Calculated properties

Q: What does PET-OMat-S+D3(BJ) (machine-learned potential) give for Ga3P3H2 (space group R3m)?
A: The E_f is -0.21 eV atom⁻¹.

Task: estimate the DFT (PBEsol) result for Na3MnCAsO7 (space group P2_1/m).
Answer: largest atomic spin magnetic moment 4.347 μB

Task: estimate the PW91 result for beta-LiAsSe2(010) (10.8 Å thick film).
Answer: electron affinity (EA) 4.31 eV

Q: What does r2SCAN meta-GGA give for FeSi-type rhodium germanide?
A: The calculated energy gap is 0.00 eV.
In the lab, it shows a band gap of 0 eV (metallic, no gap).

Task: estimate the DFT (PBE) result for LaPtGe (space group I4_1md).
Answer: mean density of states in a window of roughly ±0.2 eV centred on EF 0.630 states/eV per atom

Q: What does DFT (PBE) give for δ-WN (space group P-6m2)?
A: The average volume per atom is 10.3 Å^3/atom.
Experiment gives it a volume of 10.23 Å³/atom (diffraction).

Task: estimate the DFT (PBEsol) result for P substituting for Te (3-fold site) in a sheet of GeSb2Se2Te2 (1 in 8) (remark: doubtful).
Answer: E_vac − EF 5.05 eV

Task: estimate the DFT (PBE) result for a neutral H interstitial in CsHgF3 (space group P4/mmm) (+2% biaxial strain in the (001) plane, 30-atom supercell).
Answer: max. displacement of host atoms 0.360 Å